[r2SCAN+rVV10] Bi2Mg2Te5 (P-3m1): volume = 31.2 Å³ per atom
[r2SCANh] Ti₂DyLaO₅S₂ (I4mm, #107): volume = 15.4 Å³ per atom
[DFT-r2SCAN] Sc₄Ca₅Li₂O₁₀ (R3̄m, #166): volume = 13.0 Å³ per atom
[DFT-PBEsol] ZrInY₂N₂ (P6₃/mmc, #194): volume = 17.2 Å³ per atom
[DFT-r2SCAN] ErInO3 (Ibca): volume = 13.7 Å³ per atom
[DFT-HSE06] GaHfNbO6 (Pna21): volume = 11.0 Å³ per atom
[r2SCAN+U] MoO2 (Fm-3m): volume = 10.0 Å³ per atom; vs lab value: MoO2 (P21/c): volume 10.83 Å³/atom (diffraction)
[DFT-r2SCAN] Th₄Ga₃Pd₁₁La₂O₁₀ (Cmce, #64): volume = 15.8 Å³ per atom
[DFT-r2SCAN] ZnNa₂SiO₄ (C222₁, #20): volume = 12.6 Å³ per atom; vs lab value: ZnNa2SiO4 (Pc): volume 12.51 Å³/atom (diffraction)
[r2SCAN+rVV10] Cu₇Rb₄Se₇ (C222₁, #20): volume = 30.4 Å³ per atom
[r2SCAN+U] Ta₇Cu₆LuO₂₂ (P1̄, #2): volume = 12.0 Å³ per atom
[DFT-HSE06] BeSiO₃ (Ibam, #72): volume = 10.6 Å³ per atom
[DFT-HSE06] Pt₃MgO₆ (Cmmm, #65): volume = 11.1 Å³ per atom
[DFT-r2SCAN] Ca2Al2O5 (P-3m1): volume = 11.8 Å³ per atom
[rev-vdW-DF2] Li₂B (Cmcm, #63): volume = 13.3 Å³ per atom
[DFT-r2SCAN] Sc₄CaO₆ (Cmcm, #63): volume = 11.6 Å³ per atom
[r2SCAN+rVV10] Zn5Te4Se (P3m1): volume = 27.0 Å³ per atom
[DFT-r2SCAN] Al₆Tl₄K₄Si₆O₂₄ClF (P23, #195): volume = 17.3 Å³ per atom
[r2SCAN+rVV10] NaSbSe₂ (R3̄m, #166): volume = 25.4 Å³ per atom
[r2SCAN+rVV10] Tm3S4 (I4/mmm): volume = 22.1 Å³ per atom
[DFT-r2SCAN] Al₃O₇P (P31m, #157): volume = 11.6 Å³ per atom
[DFT-r2SCAN] LiBa2Sr2CeCd4As7 (R3m): volume = 27.2 Å³ per atom
[DFT-r2SCAN] Ta₂Zr₃Si₃O (P6₃/mcm, #193): volume = 15.6 Å³ per atom
[DFT-HSE06] antifluorite Mg₂Ge (Fm3̄m, #225): volume = 21.6 Å³ per atom